Computed values

Task: estimate the HSE06@PBE result for cubic rubidium magnesium fluoride.
Answer: theoretical direct band gap 9.286 eV

Q: What does GFN1-xTB (tight binding) give for C6Si5Sn (space group P3m1, #156)?
A: The m_e* is 0.74 m_0.

Q: What does r2SCAN+D3(BJ) give for SnSTe (space group P3m1) (+3% uniaxial strain along [0001])?
A: The lattice parameter a is 3.873 angstrom, the c lattice constant is 25.82 angstrom, the D_calc is 5.513 g/cc, the mean NN distance is 2.747 angstrom, the shortest S–X distance (X in the first shell) is 2.629 angstrom and the longest S bond length in the first coordination shell is 2.648 angstrom.

Task: estimate the DFT (LDA) result for AlAsBrCu (space group I212121, #24).
Answer: m_h* (harmonic average over directions) 0.707 m_0

Q: What does GFN1-xTB (tight binding) give for Pb6SnSe7 (space group I4/mmm)?
A: The average volume per atom is 25.4 Å^3/atom.

Q: What does PET-OMAD-S+D3(BJ) (machine-learned potential) give for AlBBaF2O3 (space group P-62c, #190)?
A: The average volume per atom is 11.7 Å^3/atom.
Experiment gives AlBBaF2O3 (P63/m) a volume of 12.12 Å³/atom (diffraction).

Q: What does DFT (r2SCAN) give for CdMg2S3SeZn (space group Cm, #8) (ε_biax = -2.4% in the (001) plane)?
A: The lattice parameter a is 7.911 angstrom, the unit-cell edge length b is 7.902 angstrom, the c lattice constant is 5.859 angstrom, the D_calc is 3.641 g/cc, the mean NN distance is 2.408 angstrom and the shortest S–X distance (X in the first shell) is 2.353 angstrom.

Task: estimate the GW (G₀W₀@PBE) result for indium aluminum oxide (InAlO3) (space group Cm, #8) (ε_biax = -3% in the (001) plane).
Answer: theoretical energy gap 3.41 eV

Q: What does SevenNet-l3i5+D3(BJ) (machine-learned potential) give for tellurium-I (uniaxial strain ε = +2% along [1-100]) (remark: without LO-TO splitting)?
A: The maximum zone-center phonon frequency (no LO-TO splitting) is 104 1/cm.
In experiments on unstrained Te (trigonal, P3121), the highest zone-centre phonon is 140 cm⁻¹ (300 K, Raman scattering).

Task: estimate the DFT (r2SCAN) result for simple cubic antimony (at 6 GPa) (remark: doubtful: the k-mesh, or the interpolation on it, may be too coarse).
Answer: ΔV/V -8.847 %

Task: estimate the RPBE result for Cd6HgTe7 (space group R3m) (+1.5% uniaxial strain along [0001]).
Answer: average volume per atom 38.4 Å^3/atom

Task: estimate the DFT (LDA) result for Mn3RhN (space group Pm-3m) (remark: doubtful: a missing or small moment may come from starting with too little spin, or none).
Answer: heat of formation -0.35 eV/atom

Q: What does DFT (PBEsol) give for indium gallium arsenide (InGa3As4) (space group Amm2, #38) (ε_biax = +4.5% in the (001) plane) (remark: without LO-TO splitting)?
A: The maximum zone-center phonon frequency (no LO-TO splitting) is 233 1/cm.

Task: estimate the PET-OMat-S (machine-learned potential) result for the Mg-Ag-In compound Mg2Ag3In3 (space group P-6m2, #187) (ε_biax = -1.2% in the (0001) plane).
Answer: energy relative to the unstrained structure 0.974 meV/atom and mean in-plane stress (negative in compression) -0.580 GPa

Task: estimate the DFT (PBEsol) result for Cs2PbO3 (space group Cmcm).
Answer: K_0 41 GPa

Task: estimate the PBE+D3(BJ) result for NaCl-type copper(I) iodide (remark: doubtful).
Answer: density of electronic states g(E) within roughly 0.2 eV on either side of the Fermi level 0.262 states/eV per atom

Q: What does DFT (PBEsol) give for gamma-CuBr (space group F-43m)?
A: The G_H is 12.63 GPa, the VRH Young's modulus is 35.17 GPa, the C44 is 18.98 GPa, the polycrystalline transverse sound velocity is 1.521 km/s and the elastic Debye temperature θ_D is 183.3 K.
In experiments on it, the C44 is 14.7 GPa and the Debye temperature is 207 K (300 K).

Task: estimate the DFT (PBEsol) result for the W-Ta compound W2Ta (space group Fmmm, #69).
Answer: minimum optical phonon frequency ω_min at the Γ point (imaginary modes negative) 119.5 1/cm

Task: estimate the DFT (r2SCAN) result for scandium indium aluminum nitride (Sc5InAlN7) (space group Cm, #8) (ε_biax = -0.8% in the (001) plane).
Answer: longest Al bond length in the first coordination shell 2.156 angstrom and ε_zz (z normal to the (001) plane) 0.387 %

Task: estimate the PBE0 result for lithium indium bromide (LiInBr4) (space group Cmmm, #65).
Answer: theoretical direct band gap 3.377 eV

Task: estimate the hybrid DFT (HSE06) result for Al2PSb (space group R3m) (+0.5% biaxial strain in the (0001) plane).
Answer: theoretical energy gap 1.05 eV

Task: estimate the WC result for the Ta-Ru-Ir-Co compound TaRuIrCo (space group Pmmm, #47) (uniaxial strain ε = +1.6% along [100]).
Answer: density of electronic states g(E) within roughly 0.2 eV on either side of the Fermi level 0.861 states/eV per atom and mean Fermi velocity ⟨v_F⟩ 3.917 10⁵ m/s

Task: estimate the PBE+U result for NaZnVO4 (space group Cmcm).
Answer: total magnetic moment per atom 0.00 μ_B/atom

Q: What does DFT (LDA) give for Ge8SSe3Te4 (space group Pm) (+2.4% uniaxial strain along [010], other dimensions held)?
A: The m_e* is 0.30 m_0.